Compound  Symmetry  System  experiment  Theory  Remark  Result
Ag2CdGeSeTe3  No. 1  -  -  DFT-PBEsol  doubtful: a label or description may not fit the structure that was computed  E − E(Cm order, 50% unlike pairs) 0.081 meV/atom
Al6N5Sb  R3  -  -  vdW-DF2  -  bulk modulus B 122 GPa
ZrSeTe  C2/m  -1.6% uniaxial strain along [010]  -  vdW-DF-cx  -  electronic DOS in a window of about ±0.2 eV centered on the Fermi energy 0.159 states/eV per atom
Pd5Cu4  No. 139  biaxially strained by -2% in the (100) plane  -  DFT-PBEsol  -  electronic DOS in a window of about ±0.2 eV centered on the Fermi energy 0.785 states/eV per atom; ΔE vs. the undeformed cell 9.242 meV/atom; ⟨σ∥⟩ (tension positive) -5.556 GPa
PbPtO4  P2/m  -  -  DFT (r2SCAN)  -  GH 67.71 GPa; polycrystalline Young's modulus (Hill) 177.6 GPa; νH 0.311; polycrystalline P-wave velocity 4.877 km s⁻¹; isotropic aggregate VS 2.553 km s⁻¹
Tl2LiAlH6  No. 225  -  -  hybrid DFT (HSE06)  -  volume 12.3 Å3/atom
CrPt3  I4/mmm  spins alternating (110) planes  CrPt3 (Pm-3m): net moment = 0.63 μB/atom (from the magnetisation, on an annealed alloy)  MVS  -  magnetic moment per atom 0.00 μB/atom
TiZrVTe6  Cm  +1.6% biaxial strain in the (001) plane, other dimensions held  -  hybrid DFT (HSE06)  -  electronic DOS in a window of about ±0.2 eV centered on the Fermi energy 0.191 states/eV per atom; spin polarization near the Fermi level 8.15 %; largest atomic spin magnetic moment 1.992 Bohr magnetons